compound & space group & case & theory & remark & result & lab value \\
\hline
Ba2Cu3 & R-3m & - & MACE-MPA-0 (machine-learned potential) & - & arithmetic mean of the Voigt and Reuss shear moduli 13.15 GPa; Young's modulus (Voigt–Reuss–Hill average) 33.79 GPa; single-crystal elastic constant C11 43.43 GPa; single-crystal elastic constant C12 19.90 GPa; single-crystal elastic constant C13 17.89 GPa; single-crystal elastic constant C33 38.17 GPa & - \\
ScGaBr6 & Fm-3m & - & MS2 & - & ΔH_f -1.13 eV/atom & - \\
K3In2Br5 & I4/mmm & under biaxial strain of -3.6% in the (100) plane & GW (G₀W₀@r2SCAN) & - & theoretical energy gap 2.65 eV & - \\
K2FeFCl4 & P4/mmm & - & DFT (r2SCAN) & not the ground state; doubtful: two programs disagree under PBEsol & refractive index n (λ = 589 nm) 2.238; k at 589 nm 0.335 & - \\
CSe2 & P42/mnm & - & r2SCAN+D4 & doubtful & hole effective mass (harmonic mean over directions) 1.249 m_e & - \\
Li2CrBr4 & C2/m & +0.8% biaxial strain in the (010) plane & hybrid DFT (HSE06) & - & average electron effective mass 1.67 m_e & - \\
As & Imma & - & HSE06+D3(BJ) & - & theoretical energy gap 0.00 eV & As (Cmce): band gap 0.29 eV (quoted from a scanning tunnelling study) \\
MnCu14Al & P4/mmm & - & DFT (r2SCAN) & - & bulk modulus B_0 153 GPa & - \\
Cs2CdPbO4 & P-1 & - & PBEsol+D3(BJ) & - & theoretical energy gap 0.98 eV & - \\
CrMn2Co & Fm-3m & - & PET-OMat-S (machine-learned potential) & - & ΔH_f -0.05 eV/atom & - \\
VTi5C6 & C2/m & - & MACE-MPA-0 (machine-learned potential) & - & atomic volume 9.9 Å³/atom & - \\
Nb5WC3N3 & P3m1 & under biaxial strain of -0.75% in the (10-10) plane & DFT (PBEsol) & - & theoretical energy gap 0.00 eV & - \\